Calculated properties

formula, space group, case, expt., theory, remark, calculated band-gap energy [eV]
Ag2Cr3Hf4Si3O24, R32, -, -, DFT-HSE06, -, 2.80
trigonal gallium telluride, "P3̄m1, trigonal", -, "GaTe (layered, C2/m): band gap 1.8 eV (0 K)", DFT-HSE06, -, 0.99
paramontroseite vanadium dioxide, "Pnma, orthorhombic", -, "VO2 (monoclinic M1, P21/c): band gap 0.6 eV", r²SCAN+U, -, 0.00
monoclinic AuAgNa₂O₄, "P2/m, monoclinic", -, -, DFT-HSE06, -, 2.24
tetragonal Bi₈SiF₆, "P422, tetragonal", -, -, DFT-HSE06, -, 0.79
rhombohedral SnCu₂CaGeTe₄, "R3m, rhombohedral", -, -, DFT-HSE06, -, 0.95
SmAc3Be4O10, P1, -, -, DFT-HSE06, 4f levels left out, 5.87
triclinic MoAgOF₅, "P1̄, triclinic", -, -, DFT-HSE06, -, 2.81
orthorhombic In₂Rb₂TeS₃, "Fmm2, orthorhombic", -, -, r²SCAN+rVV10, -, 2.41
trigonal GaInAg₂O₄, "P3̄m1, trigonal", -, -, DFT-r2SCAN, -, 0.85
Ta2Pb2CS2, R-3m, -, -, vdW-DF3-opt2, -, 0.00
monoclinic GaIn₄N₅, "P2₁, monoclinic", -, "Ga0.2In0.8N (alloy, P63mc): band gap 0.98 eV (film, 10 K, photoluminescence)", r²SCAN+rVV10, -, 0.39
orthorhombic potassium digermanate, "Pbcn, orthorhombic", spin-restricted, -, r²SCAN+U+rVV10, -, 3.79
PbNb2O6, Pbcn, -, -, DFT-HSE06, -, 4.25
TmRu2, P63/mmc, no spin, -, DFT-r2SCAN, 4f levels left out, 0.00
rhombohedral AuYS₂, "R3̄m, rhombohedral", -, -, DFT-r2SCAN, -, 2.17